DFT results

* RuCoNi2(11-20) (No. 187), d_slab = 7.6 Å: HSE06 calculated band gap Eg 0.00 eV
* HfTi3Cu2 (P4mm), (110) surface, 4.2 Å film: HISS calculated band gap Eg 0.00 eV
* Ru3Ir2NiAl2, thin film exposing the (110) face, ca. 8 Å thick, in the ordered crystal's own setting: r2SCAN calculated band gap Eg 0.00 eV
* SnSSe (No. 12), freestanding sheet, 2L: HSE06+D3 calculated band gap Eg 1.66 eV; vs measured: SnSSe (alloy, P-3m1): band gap = 1.59 eV (nanostructure, diffuse reflectance)
* HfGeN2O (Cc), (010) surface, 9.3 Å film: HSE06 (remark: doubtful: the cells may differ in a second way, such as a distortion that only some of them made, so their differences needn't come from the stated change) calculated band gap Eg 2.71 eV
* FeIrPt6 (I4/mmm), (100) surface, 3.9 Å film: PBEsol+DMFT calculated band gap Eg 0.00 eV
* VZrCN (R-3m): HSE06 calculated band gap Eg 0.00 eV
* Nb4Mo3Ru (Pmmm): r2SCAN calculated band gap Eg 0.00 eV